First-principles data

Within DFT (PBE), Ba3ZrTi2O9 (space group #99) (+2.25% biaxial strain in the (001) plane, other dimensions held) is found to have a calculated Eg of 1.7 eV.
Within revTPSS, Ga2Al3P2As3 (space group #44) is found to have a calculated Eg of 1.4 eV.
Within r2SCAN+rVV10, ScGeSbTe4 (space group #160) (+1% biaxial strain in the (0001) plane) (remark: doubtful: the gap is so narrow that the bands may be crossed or inverted) is found to have a calculated Eg of 0.0 eV.
Within PBEsol+SOC, rocksalt CdO is found to have a calculated Eg of 0.0 eV. As measured, it has an optical gap of 2.1 eV (mostly optical gaps, may exceed electronic gap).
Within mBJ, Hg2Zn3S4Se (space group Imm2) (+3% shear strain between [100] and [010]) is found to have a calculated Eg of 1.7 eV.
Within PW91, hcp Cd (at 3 GPa) is found to have a calculated Eg of 0.0 eV. Experimentally, Cd (P63/mmc) at ambient pressure has a band gap of 0 eV (a metal, no gap).
Cd2BiBr (space group P-6m2) (on the lattice of Mn2BiBr) was studied in HSEsol, where its calculated Eg equals 0.0 eV.
HfGe3O8 (space group #71) was studied in vdW-DF-cx, where its calculated Eg equals 1.1 eV.